Task: estimate the r²SCAN+rVV10 result for scheelite-type MoBaO4.
Answer: effective isotropic shear modulus μ 26.5 GPa, polycrystalline Young's modulus E 70.3 GPa, isotropic Poisson's ratio 0.327, C11 103 GPa, C12 62.2 GPa and C13 48.6 GPa

Q: What does GGA-PBE give for wurtzite CdS (P63mc)?
A: The effective isotropic shear modulus μ is 17.3 GPa, the polycrystalline Young's modulus E is 46.7 GPa, the isotropic Poisson's ratio is 0.354, the C11 is 77.8 GPa, the C12 is 44.5 GPa and the C13 is 37.2 GPa.
In the lab, it shows a shear modulus of 15 GPa (hexagonal, 293 K, polycrystal average from single-crystal data), a Young's modulus of 41 GPa (polycrystal, 298 K), a Poisson's ratio of 0.38, a C11 of 84.31 GPa (B4 (α-ZnS type), 300 K), a C12 of 54 GPa and a C13 of 51 GPa.

Task: estimate the revPBE result for TiP-type MoC.
Answer: effective isotropic shear modulus μ 136 GPa, polycrystalline Young's modulus E 357 GPa, isotropic Poisson's ratio 0.317, C11 502 GPa, C12 152 GPa and C13 298 GPa
Measurements on MoC (hexagonal) find a Poisson's ratio of 0.204.

Q: What does GGA-PBE give for cubic Hf3N4?
A: The effective isotropic shear modulus μ is 116 GPa, the polycrystalline Young's modulus E is 292 GPa, the isotropic Poisson's ratio is 0.263, the C11 is 380 GPa, the C12 is 119 GPa and the C13 is 119 GPa.

Task: estimate the vdW-DF3-opt2 result for chalcopyrite ZnGeP2.
Answer: effective isotropic shear modulus μ 49.5 GPa, polycrystalline Young's modulus E 122 GPa, isotropic Poisson's ratio 0.238, C11 124 GPa, C12 54.5 GPa and C13 55.7 GPa

Q: What does revPBE+D3 give for geversite (PtSb2)?
A: The effective isotropic shear modulus μ is 64.3 GPa, the polycrystalline Young's modulus E is 164 GPa, the isotropic Poisson's ratio is 0.279, the C11 is 244 GPa, the C12 is 64.3 GPa and the C13 is 64.3 GPa.
Experimentally, PtSb2 (Pa-3) has a C11 of 260 GPa (pyrite, single crystal, 298 K, ultrasonic pulse-echo) and a C12 of 68 GPa (pyrite, single crystal, 298 K, ultrasonic pulse-echo).

Task: estimate the GGA-PBE result for magnesite (MgCO3) (R-3c).
Answer: effective isotropic shear modulus μ 61.6 GPa, polycrystalline Young's modulus E 154 GPa, isotropic Poisson's ratio 0.250, C11 236 GPa, C12 70.3 GPa and C13 51.9 GPa
Experimentally, it has a shear modulus of 68 GPa (Voigt-Reuss-Hill average of ultrasonic constants), a Young's modulus of 169.7 GPa (magnesite), a Poisson's ratio of 0.251 (calcite type, 298 K, Hill average from measured single-crystal stiffnesses, ultrasonic pulse), a C11 of 260.3 GPa (Brillouin spectroscopy), a C12 of 75.6 GPa (magnesite, 298 K) and a C13 of 58.8 GPa (ultrasonic).

Q: What does r²SCAN+rVV10 give for wurtzite CdSe?
A: The effective isotropic shear modulus μ is 14.0 GPa, the polycrystalline Young's modulus E is 38.8 GPa, the isotropic Poisson's ratio is 0.380, the C11 is 73.5 GPa, the C12 is 47.0 GPa and the C13 is 40.2 GPa.
In the lab, it shows a shear modulus of 15.3 GPa, a Young's modulus of 50 GPa, a Poisson's ratio of 0.37, a C11 of 74.9 GPa (single crystal, 298 K), a C12 of 46.1 GPa and a C13 of 39.3 GPa (hexagonal, point group 6mm, single crystal).

Q: What does PBE+D3 give for chalcopyrite GaAgSe2?
A: The effective isotropic shear modulus μ is 14.5 GPa, the polycrystalline Young's modulus E is 40.1 GPa, the isotropic Poisson's ratio is 0.380, the C11 is 73.2 GPa, the C12 is 48.3 GPa and the C13 is 49.0 GPa.
In the lab, it shows a C11 of 80.1 GPa (inelastic neutron scattering), a C12 of 51.6 GPa (inelastic neutron scattering) and a C13 of 52.6 GPa (inelastic neutron scattering).

Q: What does r²SCAN+U give for Be3Mn4Si3O12S (P-43n)?
A: The effective isotropic shear modulus μ is 47.3 GPa, the polycrystalline Young's modulus E is 125 GPa, the isotropic Poisson's ratio is 0.327, the C11 is 171 GPa, the C12 is 95.5 GPa and the C13 is 95.5 GPa.

Q: What does B3LYP give for SnZr2C MAX phase (#194)?
A: The effective isotropic shear modulus μ is 79.2 GPa, the polycrystalline Young's modulus E is 195 GPa, the isotropic Poisson's ratio is 0.234, the C11 is 227 GPa, the C12 is 79.4 GPa and the C13 is 66.3 GPa.
In the lab, it shows a Young's modulus of 178 GPa.

Task: estimate the BEEF-vdW result for spinel Fe2MnO4.
Answer: effective isotropic shear modulus μ 53.0 GPa, polycrystalline Young's modulus E 142 GPa, isotropic Poisson's ratio 0.335, C11 190 GPa, C12 119 GPa and C13 119 GPa

Q: What does r²SCAN give for ferroelectric LiNbO3 (R3c)?
A: The effective isotropic shear modulus μ is 67.1 GPa, the polycrystalline Young's modulus E is 169 GPa, the isotropic Poisson's ratio is 0.258, the C11 is 206 GPa, the C12 is 61.9 GPa and the C13 is 68.7 GPa.
In experiments on it, the shear modulus is 66.2 GPa (trigonal, single crystal, 293 K, Hill average of single-crystal constants, adiabatic, resonance), the Young's modulus is 170 GPa, the Poisson's ratio is 0.25, the C11 is 202 GPa (single crystal, 298 K), the C12 is 53 GPa (single crystal) and the C13 is 75.2 GPa (single crystal).

Q: What does HSEsol give for K2SO4 (Pnma)?
A: The effective isotropic shear modulus μ is 16.1 GPa, the polycrystalline Young's modulus E is 41.4 GPa, the isotropic Poisson's ratio is 0.286, the C11 is 59.1 GPa, the C12 is 22.0 GPa and the C13 is 20.4 GPa.
Measurements on K2SO4 (Pnma) find a shear modulus of 17.4 GPa, a Young's modulus of 44.1 GPa and a Poisson's ratio of 0.27.

Task: estimate the PBE+D3 result for α-NiS (#194) (remark: D3 may have made this false).
Answer: effective isotropic shear modulus μ 21.4 GPa, polycrystalline Young's modulus E 61.3 GPa, isotropic Poisson's ratio 0.430, C11 193 GPa, C12 146 GPa and C13 106 GPa

Q: What does HSE give for β-AgI (P63mc)?
A: The effective isotropic shear modulus μ is 5.69 GPa, the polycrystalline Young's modulus E is 15.9 GPa, the isotropic Poisson's ratio is 0.396, the C11 is 33.3 GPa, the C12 is 22.6 GPa and the C13 is 20.1 GPa.
In experiments on it, the shear modulus is 4.39 GPa (wurtzite, 298 K, Hill average of measured single-crystal constants, ultrasonic pulse), the Young's modulus is 12 GPa (β), the Poisson's ratio is 0.4 (β), the C11 is 29.3 GPa (β, single crystal, 298 K, constant electric field), the C12 is 21.3 GPa (β, single crystal, 298 K, constant electric field) and the C13 is 19.6 GPa (β, single crystal, 298 K, constant electric field).

Task: estimate the vdW-DF-cx result for monoclinic CaSi2O5.
Answer: effective isotropic shear modulus μ 59.5 GPa, polycrystalline Young's modulus E 160 GPa, isotropic Poisson's ratio 0.343, C11 262 GPa, C12 86.4 GPa and C13 90.1 GPa

Task: estimate the HSE06+D3 result for CuAs2O4 (P42/mbc).
Answer: effective isotropic shear modulus μ 18.3 GPa, polycrystalline Young's modulus E 47.7 GPa, isotropic Poisson's ratio 0.308, C11 42.0 GPa, C12 35.9 GPa and C13 20.4 GPa

Task: estimate the rev-vdW-DF2 result for mullite-type Mn2BiO5.
Answer: effective isotropic shear modulus μ 72.2 GPa, polycrystalline Young's modulus E 186 GPa, isotropic Poisson's ratio 0.291, C11 173 GPa, C12 107 GPa and C13 95.7 GPa

Q: What does rev-vdW-DF2 give for B20 CoSi (P213)?
A: The effective isotropic shear modulus μ is 117 GPa, the polycrystalline Young's modulus E is 298 GPa, the isotropic Poisson's ratio is 0.276, the C11 is 370 GPa, the C12 is 148 GPa and the C13 is 148 GPa.
Experimentally, CoSi (P213) has a C11 of 354.3 GPa (single crystal, 6.5 K, sound velocities) and a C12 of 131.3 GPa (single crystal, 300 K).

Task: estimate the vdW-DF2 result for BaMnF4 (Cmc21).
Answer: effective isotropic shear modulus μ 20.4 GPa, polycrystalline Young's modulus E 54.3 GPa, isotropic Poisson's ratio 0.328, C11 119 GPa, C12 38.2 GPa and C13 54.9 GPa

Task: estimate the LAK result for MnP-type NiSi (#62).
Answer: effective isotropic shear modulus μ 83.2 GPa, polycrystalline Young's modulus E 214 GPa, isotropic Poisson's ratio 0.285, C11 273 GPa, C12 160 GPa and C13 79.3 GPa
Experimentally, NiSi (Pnma) has a Young's modulus of 132 GPa (average in polycrystalline thin film).

Task: estimate the r²SCAN+D4 result for Ti2CS MAX phase.
Answer: effective isotropic shear modulus μ 144 GPa, polycrystalline Young's modulus E 346 GPa, isotropic Poisson's ratio 0.200, C11 358 GPa, C12 103 GPa and C13 106 GPa
Experimentally, it has a shear modulus of 125 GPa (hexagonal 211 MAX phase, ceramic, 300 K, ultrasonic echo-pulse), a Young's modulus of 290 GPa (211 MAX phase) and a Poisson's ratio of 0.16 (211 MAX phase).

Task: estimate the rVV10 result for monazite NdPO4.
Answer: effective isotropic shear modulus μ 58.6 GPa, polycrystalline Young's modulus E 151 GPa, isotropic Poisson's ratio 0.292, C11 255 GPa, C12 68.5 GPa and C13 70.8 GPa
When it is measured, the shear modulus is 61 GPa (monazite) and the Young's modulus is 157 GPa (monazite).

Task: estimate the MS2 result for chalcopyrite ZnGeAs2.
Answer: effective isotropic shear modulus μ 44.2 GPa, polycrystalline Young's modulus E 110 GPa, isotropic Poisson's ratio 0.242, C11 112 GPa, C12 50.2 GPa and C13 51.5 GPa

Task: estimate the SCAN result for AlB2-type CrB2 (#191).
Answer: effective isotropic shear modulus μ 199 GPa, polycrystalline Young's modulus E 464 GPa, isotropic Poisson's ratio 0.168, C11 629 GPa, C12 89.9 GPa and C13 72.7 GPa
Experiment gives CrB2 (P6/mmm) a shear modulus of 175 GPa (single crystal, 300 K, rectangular parallelepiped resonance), a Young's modulus of 422.5 GPa (single crystal, 300 K, rectangular parallelepiped resonance), a Poisson's ratio of 0.206 (single crystal, 300 K, rectangular parallelepiped resonance), a C11 of 583.7 GPa (single crystal, 300 K, rectangular parallelepiped resonance), a C12 of 117.3 GPa (single crystal, 300 K, rectangular parallelepiped resonance) and a C13 of 119.7 GPa (single crystal, 300 K, rectangular parallelepiped resonance).

Task: estimate the BEEF-vdW result for AlB2-type TiB2.
Answer: effective isotropic shear modulus μ 259 GPa, polycrystalline Young's modulus E 580 GPa, isotropic Poisson's ratio 0.122, C11 652 GPa, C12 67.9 GPa and C13 108 GPa
Measurements on TiB2 (P6/mmm) find a shear modulus of 238 GPa (typical polycrystalline ceramic, density 4.48 g/cm3), a Young's modulus of 584.7 GPa, a Poisson's ratio of 0.11 (AlB2 type), a C11 of 690 GPa (single crystal), a C12 of 48 GPa (single crystal, dynamic resonance) and a C13 of 95.25 GPa (single crystal, 300 K).

Q: What does vdW-DF2 give for AuIn2 (Fm-3m)?
A: The effective isotropic shear modulus μ is 7.36 GPa, the polycrystalline Young's modulus E is 20.1 GPa, the isotropic Poisson's ratio is 0.370, the C11 is 36.8 GPa, the C12 is 20.2 GPa and the C13 is 20.2 GPa.

Q: What does r²SCAN give for tetragonal VCeO4 (#141)?
A: The effective isotropic shear modulus μ is 37.9 GPa, the polycrystalline Young's modulus E is 102 GPa, the isotropic Poisson's ratio is 0.344, the C11 is 197 GPa, the C12 is 29.5 GPa and the C13 is 69.3 GPa.

Q: What does SCAN give for karrooite (MgTi2O5) (Cmcm)?
A: The effective isotropic shear modulus μ is 80.3 GPa, the polycrystalline Young's modulus E is 210 GPa, the isotropic Poisson's ratio is 0.306, the C11 is 334 GPa, the C12 is 161 GPa and the C13 is 116 GPa.
As measured, it has a Young's modulus of 250 GPa (298 K).

Q: What does r²SCAN+D3 give for matlockite-type SrClF?
A: The effective isotropic shear modulus μ is 29.0 GPa, the polycrystalline Young's modulus E is 74.4 GPa, the isotropic Poisson's ratio is 0.281, the C11 is 97.7 GPa, the C12 is 30.1 GPa and the C13 is 43.5 GPa.
Experiment gives it a C11 of 93.8 GPa (ultrasonic and Brillouin scattering) and a C12 of 29.6 GPa (ultrasonic and Brillouin scattering).

Q: What does r²SCANh give for AlSrLiF6 (LiSAF)?
A: The effective isotropic shear modulus μ is 32.5 GPa, the polycrystalline Young's modulus E is 83.8 GPa, the isotropic Poisson's ratio is 0.290, the C11 is 107 GPa, the C12 is 40.7 GPa and the C13 is 49.3 GPa.
Experimentally, it has a Young's modulus of 109 GPa (trigonal, 300 K).